First-principles data

## Cu₂CdHfSe₂Te₂ (Fmm2)
HSE06 hybrid DFT results
calculated band gap: 1.6 eV

## PAt₃ (R3̄), using the AsAt₃ cell parameters
PET-MAD-S 1.6+D3(BJ) (machine-learned potential) results
shear modulus (Hill average): 5.97 GPa
Young's modulus (Hill average): 14.40 GPa
elastic constant C11: 16.60 GPa
elastic constant C12: 3.37 GPa
elastic constant C13: 4.09 GPa
elastic constant C33: 16.97 GPa

## Co₂Al₃ (P3̄m1), (112̄0) in-plane biaxial strain of +2%, no out-of-plane cell relaxation
MEAM (force field) results
energy relative to the unstrained cell: 9.936 meV/atom
mean in-plane stress, positive in tension: 5.512 GPa

## CdPb₄Te₅ (I4/mmm)
HSEsol results
calculated band gap: 0.6 eV

## ordered V₃Te₀.₅Se₀.₅ (P3)
HSE06 hybrid DFT results
calculated band gap: 0.0 eV

## SnH₃Cl (Cmc2₁)
DFT-LDA results
calculated smallest direct gap: 4.276 eV

## Pb2ZnGe2O7 (P-421m)
r2SCAN meta-GGA results
onset of strong absorption (10 per μm): 4.175 eV
reflectance at 589 nm: 12.55 %
refractive index at 589 nm: 2.097
extinction coefficient at 589 nm: 0.000
refractive index at 193 nm: 1.859
extinction coefficient at 193 nm: 1.184

## mercury sulfide (R3m)
HSE06 hybrid DFT results
mean electron mass: 0.04 electron masses
measured: HgS (β, F-43m): electron mass 0.028 m_e

## fluorite-type platinum dialuminide, uniaxial strain ∥ [111]: +1%
LAK results
density of states within about 0.2 eV of the Fermi level: 0.378 states/eV per atom
mean Fermi velocity: 10.38 10⁵ m/s
energy relative to the unstrained cell: 0.883 meV/atom
uniaxial stress, positive in tension: 1.542 GPa

## Al₂SSe₂ (Immm)
WC results
calculated smallest direct gap: 1.023 eV

## YMn₂O₆ (P3̄1m)
PET-OMat-S (machine-learned potential) results
elastic constant C44: 71.13 GPa
Poisson's ratio (Hill average): 0.320
longitudinal speed of sound in a polycrystal: 6.912 km/s
transverse speed of sound in a polycrystal: 3.555 km/s
elastic Debye temperature: 522.3 K

## KAuCl4 (P21/c)
r2SCAN meta-GGA results
volume: 28 Å³ per atom
measured: volume 27.61 Å³/atom (diffraction)

## rock salt germanium selenide (Fm3̄m)
r2SCAN+rVV10 results
density: 5.761 g/cm³
mean distance to the nearest neighbour: 2.796 Å
lattice constant a: 5.591 Å
shortest distance from Ge to another atom: 2.796 Å
measured: a = 5.73 Å (high-temperature cubic B1); GeSe (orthorhombic, Pnma): density 5.52 g/cm³

## CoPtNi₂ (I4̄m2)
rev-vdW-DF2 results
net moment: 0.8 μB per atom

## Fe14CoPt (I4/mmm)
MACE-MPA-0 (machine-learned potential) results
energy of formation: 0.0 eV per atom

## ordered Mg₀.₂₅Zn₀.₇₅Se₀.₂₅Te₀.₇₅ (P3m1)
M06-SX results
calculated smallest direct gap: 1.732 eV
hole mass (harmonic mean over directions): 0.304 m_e

## W4Se5S3 (Cm), +1.5% uniaxial strain along [010], other dimensions held
r2SCAN+D3(BJ) results
energy relative to the unstrained cell: 2.832 meV/atom
uniaxial stress, positive in tension: 3.139 GPa

## Ga₂Al₂NAs₃ (P3m1)
GFN1-xTB (tight binding) results
volume: 20 Å³ per atom

## NiAu6Al (P4/mmm)
MACE-MPA-0 (machine-learned potential) results
energy of formation: -0.1 eV per atom

## Sr₃Fe₂O₄Cl₂ (I4/mmm)
r2SCAN+rVV10 results
density of states within about 0.4 eV of the Fermi level: 0.226 states/eV per atom
spin polarisation near the Fermi level: -67.09 %
largest spin moment on one atom: 3.452 μB
measured: ordered moment 2.82 μB (for Fe)

## Ti₃Co₄ (I4/mmm)
EAM (force field) results
bulk modulus: 139 GPa

## ZrS (P4/nmm)
HSE06 hybrid DFT results
density of states within about 0.2 eV of the Fermi level: 0.506 states/eV per atom
mean Fermi velocity: 6.222 10⁵ m/s

## ReWCr₁₀ (P1̄), (001) biaxial strain, ε = +2%
r2SCAN meta-GGA results
remark: doubtful
energy relative to the unstrained cell: 15.16 meV/atom

## FeGa₆Ge₂ (P6̄2m), using the FeAl₆Ge₂ cell parameters
r2SCAN meta-GGA results
bulk modulus: 103 GPa

## RuPt₂AgIr₄ (R3̄m), using the RuPt₂AgCu₄ cell parameters
DFT (PBEsol) results
net moment: 0.2 μB per atom

## Mg₅RhZn (P4/mmm)
r2SCAN meta-GGA results
elastic constant C33: 71.27 GPa
elastic constant C44: 35.38 GPa
Poisson's ratio (Hill average): 0.288
longitudinal speed of sound in a polycrystal: 5.150 km/s
transverse speed of sound in a polycrystal: 2.809 km/s
elastic Debye temperature: 346.4 K

## Ru₇Si₂O₁₂ (C2/c)
r2SCAN meta-GGA results
density: 7.179 g/cm³
mean distance to the nearest neighbour: 1.834 Å
lattice constant a: 8.867 Å
lattice constant b: 8.111 Å
lattice constant c: 12.66 Å
β of the conventional cell: 103.8 °

## Ca7As3O2 (I4/mmm)
DFT-LDA results
volume: 21 Å³ per atom

## V₂ReS₆ (Cm), uniaxial strain ∥ [010]: +1.5%
HSEsol+SOC results
density of states within about 0.2 eV of the Fermi level: 0.298 states/eV per atom

## θ-Al2O3 (C2/m), +3.6% uniaxial strain along [100], other dimensions held
r2SCAN meta-GGA results
hole mass (harmonic mean over directions): 4.133 m_e
uniaxial stress, positive in tension: 10.11 GPa

## In2AsSb (Cm)
r2SCAN meta-GGA results
calculated band gap: 0.0 eV
measured: InAs0.50Sb0.50 (alloy, zinc blende, F-43m): band gap 0.11 eV (film, 5 K, magneto-infrared transmission)

## FeV₃P₄ (Pm)
r2SCAN meta-GGA results
remark: doubtful
net moment: 0.3 μB per atom